First-principles data

With DFT (PBE), we obtain for a (111)-oriented surface of germanium (13.3 Å slab, dangling bonds saturated with H) a calculated smallest direct gap of 0.244 eV.
With DFT (PBEsol), we obtain for a (100)-oriented surface of GaIn2As3 (space group I-4m2, tetragonal) (slab thickness = 4.2 Å) a calculated smallest direct gap of 1.109 eV.
With rSCAN, we obtain for the (11-20) surface of α-LiAlO2 (space group R-3m) (9.8 Å film) a calculated smallest direct gap of 4.098 eV.
With DFT (PBE), we obtain for a (11-20)-oriented surface of GaInNAs (space group R3m, rhombohedral) (slab thickness = 3.7 Å) a calculated smallest direct gap of 1.498 eV.
With DFT-LDA, we obtain for SnZnTe2 (space group R3m) a calculated smallest direct gap of 0.521 eV.
Calculations on a (100)-oriented surface of ordered Ge0.5Si0.5O2 (space group Pmn2_1, orthorhombic) (slab thickness = 4.2 Å) with HSE06@PBE yield a calculated smallest direct gap of 1.943 eV.
With HSE06 hybrid DFT, we obtain for a sheet of As2Si3O9 (space group P63/m) (2 layers) a calculated smallest direct gap of 6.683 eV.
With DFT-LDA, we obtain for a sheet of SnGeSeTe (space group Pm) (2 layers) a calculated smallest direct gap of 0.394 eV.
With DFT (PBEsol), we obtain for a (10-10)-oriented surface of BiBaNa (space group P-62m, hexagonal) (slab thickness = 14.8 Å) a calculated smallest direct gap of 0.373 eV.
When bulk CaF2 (fluorite, Fm-3m) is measured, the smallest direct gap is 11.7 eV (single crystal, Γ15-Γ1 interband transition, above exciton peak, reflection spectra). Calculations on a (111)-oriented surface of fluorite calcium fluoride (slab thickness = 6.4 Å) with WC yield a calculated smallest direct gap of 6.806 eV.
With DFT (PBEsol), we obtain for the (11-20) surface of SrZrBi2 (space group R-3m) (4.3 Å film) a calculated smallest direct gap of 0.732 eV.
When MgZnO2 (alloy, P63mc) is measured, the band gap is 4.5 eV (film). With HSEsol, we obtain for MgZnO2 (space group R-3m) a calculated smallest direct gap of 4.005 eV.
Calculations on a sheet of Bi2Sb2Se3Te3 (space group Pm) (2 layers) with r²SCAN+D4 yield a calculated smallest direct gap of 0.676 eV.
In the lab, bulk SiO2 (P42/mnm) shows an optical gap of 8.75 eV (single crystal, 290 K, optical absorption threshold). Calculations on a (100)-oriented surface of alpha-cristobalite silica (slab thickness = 5.1 Å) with HSE06 hybrid DFT yield a calculated smallest direct gap of 7.465 eV.
As measured, bulk Ga2O3 (β, C2/m) has a smallest direct gap of 4.9 eV (ARPES). With DFT (PBEsol), we obtain for a (100)-oriented surface of beta-gallium oxide (space group C2/m, monoclinic) (slab thickness = 17.9 Å) a calculated smallest direct gap of 2.207 eV.
With HSE06@PBE, we obtain for a (100)-oriented surface of Ga3P2As (space group I-4m2, tetragonal) (slab thickness = 3.9 Å) a calculated smallest direct gap of 2.529 eV.